HSE06@PBE gives NbInC2 [No. 186] a calculated direct band gap of 1.745 eV. HSE06 hybrid DFT gives Ta2ScLuO8 [No. 3] (remark: doubtful) a calculated band gap of 1.68 eV. DFT (PBEsol) gives Lu2NiSiS6 [P4/mmm] a volume per atom of 17.7 Å^3/atom. DFT (PBE) gives Cd2STe [P-4m2] a calculated direct band gap of 0.445 eV. DFT (PBEsol) predicts that Ti2ZrMoSi4 [No. 47] has a mass per unit volume of 5.470 g/cm3, a nearest-neighbor distance averaged over all atoms of 2.572 Å, a unit-cell parameter a of 3.572 Å, a unit cell dimension b of 4.454 Å, a c lattice constant of 7.541 Å and an avg. NN distance at the Mo site (12 neighbors) of 2.822 Å. GW (G0W0@PBE) predicts that InSc2YN4 [No. 99] ((001) in-plane biaxial strain of -0.75%) has a calculated band gap of 1.14 eV. DFT (PBEsol) gives SnGeSi2O8 [C2] (+3.6% biaxial strain in the (001) plane) (remark: doubtful) a d_min(Ge–first shell) of 1.741 Å and a distance from Ge to its farthest first-shell neighbor of 1.742 Å. DFT (PBE) predicts that ZrHf4C5 [No. 139] (ε_biax = +1.5% in the (001) plane, all other strains zero) has a density of electronic states g(E) within roughly 0.2 eV on either side of the Fermi level of 0.136 states/eV per atom, an E_strain of 10.10 meV atom⁻¹ and a mean in-plane normal stress in the tension-positive convention of 8.319 GPa. DFT (PBEsol) gives Pb2Cs2Cl3Br3 [No. 47] a hole effective mass (harmonic mean over directions) of 0.156 m_e and an energy difference ΔE with respect to the P-4m2 ordered configuration of -6.670 meV atom⁻¹. PET-OMat-S (machine-learned potential) gives AlGaNSb [No. 160] (remark: doubtful: it includes the strain energy of another functional's geometry) a formation energy per atom of -0.07 eV/atom. DFT-LDA gives B2 AgF ((001) in-plane biaxial strain of -1%) (remark: doubtful) a density of electronic states g(E) within roughly 0.2 eV on either side of the Fermi level of 0.148 states/eV per atom. DFT (PBEsol) predicts that LiSb3Se8 [No. 14] (P = 3 GPa) has a volume per atom of 23.3 Å^3/atom. DFT (PBE) gives W3VGe4Si4 [No. 44] (P = 5 GPa) a density of electronic states g(E) within roughly 0.4 eV on either side of the Fermi level of 0.279 states/eV per atom. DFT (PBE) predicts that V2Pd4Si3 [No. 38] has a formation energy per atom of -0.42 eV/atom. DFT (PBEsol) predicts that wurtzite ZnTe [P63mc] (-1% uniaxial strain along [0001]) has a volume per atom of 27.8 Å^3/atom. When unstrained ZnTe (P63mc) is measured, the volume is 27.59 Å³/atom (diffraction). PET-MAD-S 1.6 (machine-learned potential) predicts that SnPbO3 [No. 38] (remark: without LO-TO splitting) has a maximum zone-center phonon frequency (no LO-TO splitting) of 649 1/cm.